DFT results

crystal  symmetry  system  theory  remark  result  experiment
A15 Mo₃Pt  Pm3̄n  -1.6% uniaxial deformation along [111]  MACE-MPA-0 (machine-learned potential)  -  atomic volume 15.7 Å^3/atom  unstrained Mo3Pt (Pm-3n): volume 15.50 Å³/atom (diffraction)
cubic TiCo  Pm3̄m  +1.5% equibiaxial strain in (001), other strain components zero  LDA  -  mean density of states in a window of roughly ±0.2 eV centred on EF 1.421 states/eV per atom; average band velocity magnitude at EF 3.051 10⁵ m/s; maximum site-projected spin moment 0.000 μB  -
monoclinic AgIn  Pm  biaxially strained by +0.8% in the (001) plane  r²SCAN  -  distance from indium to the furthest atom in its first coordination sphere 4.002 Å; strain perpendicular to the (001) plane -1.126 %  -
rhombohedral Cd₅S₃Se₂  R3m  -  GGA-PBE  doubtful: it includes the strain energy of another functional's geometry  heat of formation -0.61 eV/atom  -